First-principles data

When K2ZnH4 in F-43m is calculated with r²SCAN+rVV10, the D_calc is 2.31 g cm⁻³, the energy relative to the most stable decomposition products is 157 meV/atom and the energy of cohesion is 2.02 eV/atom.

We ran r²SCAN+rVV10 on RbSc5Te8 in C2/m and found that its enthalpy of formation is -1.5 eV/atom.

We ran r²SCAN+rVV10 on Ra3BaI8 in Pm-3m and found that its minimum optical vibrational frequency is 36 cm⁻¹ and its maximum phonon frequency ω_max is 109 cm⁻¹.

We ran DFT (r2SCAN) on Ba4PtS3 in Pm-3m and found that its enthalpy of formation is -2.0 eV/atom.

When NaGeSbO5 in C2/c is calculated with DD-r²SCANH with spin-orbit coupling, the calculated bandgap is 5.8 eV.

When Lu4ReTe2 in R-3m is calculated with r²SCAN+rVV10, the maximum plasma frequency is 2.76 eV and the ratio of the largest to the intermediate principal plasma frequency is 1.1.

We ran DFT (r2SCAN) on RbTaB2O6 in Pmn21 and found that its ε∞ (r2SCAN) is 3.09.

When ZnGe2Se3 in P3m1 is calculated with r²SCAN+rVV10, the net spin moment is 0.0 Bohr magnetons per atom.

When RbBiTi2O6 in Imm2 is calculated with DFT-LDA, the cell volume per atom is 12 A^3/atom.

We ran phonons alone in r²SCAN, at 300 K on Sc3AuBe3Si2 in P-62m and found that its mean free path of conduction electrons at 300 K with the r2SCAN meta-GGA is 20.3 nm.

We ran DFT-LDA on Li2S in Fm-3m and found that its TD-DFT reflectivity R at λ = 58.4 nm is 6.2 %, its TD-DFT reflectivity R at λ = 30.4 nm is 0.09 %, its TDDFT absorption depth at 58.4 nm is 22.8 nm, its TDDFT absorption depth at 30.4 nm is 654.5 nm and its α⁻¹(30.4 nm)/α⁻¹(58.4 nm) is 28.7.

When KBaIrH6 in P4/nmm is calculated with DFT (r2SCAN), the net spin moment is 0.0 Bohr magnetons per atom.

When Ca3Ga2N4 in C2/c is calculated with r²SCAN+rVV10, the D_calc is 4.31 g cm⁻³, the energy relative to the most stable decomposition products is -46 meV/atom and the energy of cohesion is 4.54 eV/atom. In the lab, it shows a density of 4.211 g/cm³ (α, monoclinic, X-ray density).

We ran DFT (r2SCAN) on K2PdBrF3 in Amm2 and found that its D_calc is 3.79 g cm⁻³, its energy relative to the most stable decomposition products is 4 meV/atom and its energy of cohesion is 3.52 eV/atom.

When MoO3 in C2 is calculated with r²SCAN+rVV10 (remark: without LO-TO splitting), the highest Γ-point phonon frequency is 1001 cm⁻¹. In the lab, MoO3 (Pnma) shows a highest zone-centre phonon of 1004 cm⁻¹ (298 K, b_u Mo-O stretch, infrared).

We ran DFT (r2SCAN) on SrZnGeO4 in I-4 and found that its enthalpy of formation is -2.2 eV/atom.

We ran r²SCAN+rVV10 on CsUVO6 in P21/c and found that its net spin moment is 0.0 Bohr magnetons per atom.

We ran r²SCAN+rVV10 on CaSnSb2Br4 in P21/m and found that its cell volume per atom is 34 A^3/atom.

When ZnN4H8Cl2 in C2/m is calculated with r²SCAN+D4, the principal EFG component Vzz at Cl is 5.13 10²¹ V/m², the EFG asymmetry parameter η at Cl is 0.19, the chlorine-35 nuclear quadrupole resonance (NQR) frequency is 5.10 MHz and the ³⁵Cl nuclear quadrupole coupling constant is 10.13 MHz.

When Zn3InGaS5 in R3m (start: r²SCAN) is calculated with GW (G0W0 from r²SCAN), the calculated bandgap is 1.5 eV.

When GdF3 in Fm-3m is calculated with DFT (r2SCAN), the cell volume per atom is 11 A^3/atom.

When NbZn2 in Fd-3m is calculated with DFT (r2SCAN), the cell volume per atom is 15 A^3/atom. When NbZn2 (P63/mmc) is measured, the volume is 15.02 Å³/atom (diffraction).

When PrPdCd2Zn2 in Amm2 is calculated with a learned potential, at 300 K with vibrations, on a structure that the potential relaxed and DFT didn't, the finite-temperature volume V at 300 K (MLIP, vibrations included) is 19.94 A^3/atom.

When NaCu2S2 in R-3m is calculated with DFT (r2SCAN), the D_calc is 3.96 g cm⁻³, the energy relative to the most stable decomposition products is 58 meV/atom, the energy of cohesion is 3.54 eV/atom and the electronic density of states at the Fermi level N(EF) is 0.30 per eV per atom.

We ran HSE06 with spin-orbit coupling on TlSnTeBr in R3m and found that its HSE06 Rashba coefficient αR at the VBM is 1.91 eV Å, its overall uniaxial spin fraction at the conduction band minimum in HSE06 is 93 %, its direct–fundamental bandgap difference ΔEg in HSE06 with SOC is 0.08 eV, its overall single-axis fraction of the VBM spin texture (HSE06) is 50 % and its valley splitting at the valence band maximum (HSE06) is 0.000 meV.

We ran r²SCAN+rVV10 on half-Heusler ZrRhBi and found that its maximum eigenvalue of the hole effective-mass tensor is 0.53 mₑ, its vertical energy spacing from the valence band edge to the next band below is 0.00 eV, its minimum CB to CB+1 separation ΔE_min around the CBM is 0.38 eV, its minimum energy spacing between the highest and second-highest valence bands near the band edge is 0.00 eV and its mean effective mass m* of the heavier charge carrier is 1.29 mₑ.

When CsLuCdTe3 in Cmcm is calculated with r²SCAN+rVV10, the D_calc is 6.16 g cm⁻³, the energy relative to the most stable decomposition products is -13 meV/atom and the energy of cohesion is 3.61 eV/atom. When it is measured, the density is 6.106 g/cm³ (orthorhombic, X-ray density).

When Ti2CO in R-3m is calculated with r²SCAN+rVV10, the calculated bandgap is 0.0 eV.

We ran DFT (r2SCAN) on LiMg4Sb2As in R-3m and found that its D_calc is 3.68 g cm⁻³, its energy relative to the most stable decomposition products is 39 meV/atom and its energy of cohesion is 2.68 eV/atom.

When NaBaSiP2 in Fmmm is calculated with DFT (r2SCAN), the enthalpy of formation is -0.6 eV/atom.

We ran hybrid DFT (HSE06) on Na2Al2O(BO3)2 in P-3m1 and found that its cell volume per atom is 14 A^3/atom. When Na2Al2O(BO3)2 (P-31c) is measured, the volume is 11.78 Å³/atom (diffraction).

When ullmannite-type IrSbSe is calculated with r²SCAN+rVV10, the D_calc is 10.91 g cm⁻³ and the energy of cohesion is 4.92 eV/atom. As measured, IrSbSe (P213) has a density of 11.04 g/cm³ (pyrite type, 298 K, ordered, X-ray density).